Calculated properties

GFN1-xTB (tight binding) run on AlGa3In4N8 in Pm, monoclinic finished: volume = 14.9 Å³ per atom
DFT-PBE run on Fe8Hf3Nb in P3m1, trigonal finished: volume = 13.9 Å³ per atom
EAM (force field) run on AgAl in R-3m, rhombohedral, under uniaxial strain of +1.6% in the [0001] direction (remark: doubtful: it relaxed to a cell whose proportions differ from the given one's by over 8%) finished: volume = 16.8 Å³ per atom
DFT-PBE run on Cl3La2Mn2N3 in P-6m2, hexagonal finished: volume = 20.1 Å³ per atom
rev-vdW-DF2 run on As2In3P in I-4m2, tetragonal finished: volume = 28.6 Å³ per atom
PET-OMat-S (machine-learned potential) run on Zr2MoN3 in P-3m1 finished: volume = 11.4 Å³ per atom
PBEsol+D3 run on KLaSn2O6 in I-42m, -0.75% biaxial strain in the (001) plane finished: volume = 13.3 Å³ per atom
Stillinger-Weber (force field) run on zinc-blende GaN in F-43m, -1.2% biaxial strain in the (001) plane finished: volume = 11.3 Å³ per atom [measured: unstrained GaN (P63mc): volume = 11.52 Å³/atom (diffraction)]
DFT-PBEsol run on SSeZn2 in P-4m2, tetragonal finished: volume = 20.8 Å³ per atom
DFT-r2SCAN run on Mg2NbO6Sc in P4/mmm, tetragonal finished: volume = 12.5 Å³ per atom
DFT-PBE run on CaO6SrTi2 in I-42m, tetragonal, (001)-plane biaxial strain: -4.5% finished: volume = 11.2 Å³ per atom
DFT (LDA) run on Mg3O4Zn in R-3m, rhombohedral finished: volume = 9.1 Å³ per atom
DFT-PBEsol run on In3PSb2 in Imm2, orthorhombic, under uniaxial strain of -1.5% in the [100] direction finished: volume = 31.1 Å³ per atom
rigid-ion Morse (force field) run on BaO6SnSrZr in Pmmm, orthorhombic finished: volume = 14.2 Å³ per atom
DFT-PBE run on GaO6Sc3 in R3, rhombohedral finished: volume = 11.5 Å³ per atom
EAM (force field) run on WMo2 in P-3m1 finished: volume = 15.8 Å³ per atom
DFT-PBEsol run on CHfN2Nb2 in P3m1, trigonal, (11-20)-plane biaxial strain: +1% finished: volume = 11.1 Å³ per atom
SevenNet-l3i5 (machine-learned potential) run on Ba2O6PbTi in Amm2, orthorhombic finished: volume = 15.3 Å³ per atom
PET-OMat-S (machine-learned potential) run on PdCoNi2 in F-43m finished: volume = 12.2 Å³ per atom
PBE+D3(BJ) run on BiGaIIn in P63mc, hexagonal finished: volume = 35.9 Å³ per atom
Stillinger-Weber (force field) run on Cd3ZnSe4 in Cm finished: volume = 26.4 Å³ per atom
DFT-PBE run on GaIn4Sb5 in R3m, rhombohedral, under uniaxial strain of -0.5% in the [11-20] direction finished: volume = 35.1 Å³ per atom
SevenNet-0 (machine-learned potential) run on Cd3In2GeO8 in Cm finished: volume = 14.2 Å³ per atom
GFN1-xTB (tight binding) run on CSi7 in P-43m, cubic, (111)-plane biaxial strain: -1.6% finished: volume = 18.5 Å³ per atom
DFT-PBE run on calcite-type sodium nitrate, (11-20)-plane biaxial strain: -0.75% finished: volume = 13.0 Å³ per atom [measured: unstrained NaNO3 (R-3c): volume = 12.48 Å³/atom (293 K, diffraction)]
DFT-PBEsol run on Na2TaNbO6 in Pmm2, at 12 GPa finished: volume = 11.6 Å³ per atom
PBEsol+D3(BJ) run on Zn4TeSe3 in P-43m finished: volume = 22.9 Å³ per atom
DFT (LDA) run on BaMnSb2 in I4/mmm finished: volume = 28.0 Å³ per atom [measured: volume = 31.22 Å³/atom (diffraction)]
DFT-PBEsol run on AuCu2Ni3Sn2 in Pm, monoclinic finished: volume = 13.9 Å³ per atom
r2SCAN+rVV10+SOC run on AlGa2N3 in Imm2, orthorhombic, under uniaxial strain of +1% in the [010] direction finished: volume = 11.0 Å³ per atom
optB88-vdW run on TaMoSe2Te2 in P3m1 finished: volume = 24.9 Å³ per atom
DFT-PBE run on HfN3Zr2 in P-3m1, trigonal, under uniaxial strain of +0.5% in the [11-20] direction finished: volume = 12.0 Å³ per atom